First-principles data

Q: What does LDA give for 4H-SnS<sub>2</sub> (remark: doubtful: it includes the strain energy of another functional's geometry)?
A: The formation energy is -0.49 eV per atom.
Experimentally, SnS2 (hexagonal, P-3m1) has a formation enthalpy of -153.6 kJ/mol (298.15 K).

Task: estimate the PBE result for MoGe2 (space group Pnma).
Answer: density of states within about 0.4 eV of the Fermi level 0.152 states/eV per atom

Task: estimate the PBE result for the WMoSi<sub>4</sub>(100) surface (space group C2/m, no. 12) (3.9 Å film).
Answer: surface energy 2.34 J/m²

Task: estimate the HSE06@PBE result for the (010) surface of Ta2O5 (space group Cmmm) (19.7 Å film).
Answer: calculated smallest direct gap 3.793 eV
As measured, bulk Ta2O5 (Amm2) has a band gap of 4.0 eV (powder, diffuse reflectance).

Task: estimate the r2SCAN result for the body-centered cubic Mo(001) surface (15.8 Å film) (remark: doubtful: it includes the strain energy of another functional's geometry).
Answer: surface energy 3.48 J/m²
When Mo (Im-3m) is measured, the mean surface energy is 1.96 J/m² (at melting point).

Task: estimate the PBE+U result for LiMnAsO<sub>4</sub> (space group Pnma, no. 62) (remark: not the ground state).
Answer: magnetic moment 0.71 μB per atom

Q: What does r²SCAN+D4 give for a 2D sheet of InGaS<sub>2</sub> (space group P-3m1, no. 164) (3 layers) (remark: doubtful)?
A: The electron affinity is 4.58 eV.

Q: What does PBE give for the TiMo<sub>2</sub>(001) surface (space group Fmmm, no. 69) (13.1 Å film)?
A: The density of states within about 0.2 eV of the Fermi level is 1.036 states/eV per atom.

Task: estimate the LDA result for the In<sub>2</sub>GaAl<sub>2</sub>As<sub>5</sub>(010) surface (space group Cm, no. 8) (8.3 Å film).
Answer: ionization energy 5.23 eV

Q: What does PBEsol give for Mg<sub>2</sub>TiSiO<sub>6</sub> (space group R3, no. 146) (remark: doubtful)?
A: The electron effective mass is 5.44 electron masses.

Q: What does r2SCAN give for rock salt AgBr?
A: The static dielectric constant is 12.4.
When it is measured, the static permittivity is 12.5 (298 K).

Q: What does HSE06@PBE give for the GaAl<sub>2</sub>P<sub>3</sub>(11-20) surface (space group P3m1, no. 156) (5.8 Å film)?
A: The ionization energy is 6.08 eV.

Task: estimate the LDA result for AlIn (space group P4/mmm, no. 123) (remark: doubtful: the cell and its end members may not have kept one structure).
Answer: energy of mixing from Al and In in the Fm-3m structure 145.2 meV/atom

Q: What does PBEsol give for the β-NiAl(110) surface (4.0 Å film)?
A: The surface energy is 1.88 J/m².

Task: estimate the r²SCAN+rVV10 result for a neutral O vacancy in MgO (space group Fm-3m) (32-atom cell).
Answer: mean outward shift of the defect site's first shell of neighbours 0.011 Å and largest shift of a host atom 0.011 Å

Q: What does AM05 give for Li<sub>2</sub>Si<sub>2</sub>O<sub>5</sub> (space group Ccc2, no. 37) (remark: doubtful: it includes the strain energy of another functional's geometry)?
A: The formation energy is -2.61 eV per atom.
In the lab, it shows a formation enthalpy of -602.5 kcal/mol (298 K, crystalline, from the elements).

Q: What does PBEsol+D3(BJ) give for In<sub>2</sub>Te<sub>3</sub> (space group R-3m, no. 166)?
A: The density of states within about 0.2 eV of the Fermi level is 0.275 states/eV per atom.

Task: estimate the PBE result for a film with its surfaces parallel to the (010) planes of CoFe (about 10 Å thick ({110} on the underlying cubic axes), with Ti for the outermost Fe).
Answer: magnetic moment 1.33 μB per atom

Q: What does PBEsol give for the Pt<sub>2</sub>GeSi(100) surface (space group Pmn2<sub>1</sub>, no. 31) (3.6 Å film)?
A: The work function is 4.88 eV.

Task: estimate the PBEsol result for PbSn<sub>4</sub>Se<sub>5</sub> (space group I4/mmm, no. 139).
Answer: bulk modulus 56 GPa

Q: What does PBEsol give for the neutral Al vacancy (site 3 of 3) in TiAl<sub>2</sub> (space group Cmmm, no. 65) (36-atom cell, Ti-rich)?
A: The formation energy is 1.91 eV.

Task: estimate the PBEsol result for the (001) surface of rock-salt InP (space group Fm-3m) (8.2 Å film).
Answer: density of states within about 0.2 eV of the Fermi level 0.567 states/eV per atom

Task: estimate the PBEsol result for the AgCu<sub>2</sub>Al<sub>3</sub>O<sub>6</sub>(100) surface (space group C2/m, no. 12) (6.5 Å film).
Answer: electron affinity 5.30 eV

Task: estimate the PBE0@PBE result for a 2D sheet of orthorhombic GeS (2 layers).
Answer: electron affinity 2.85 eV
As measured, GeS (Pnma) has an electron affinity of 4.11 eV (photoemission ionisation energy minus band gap).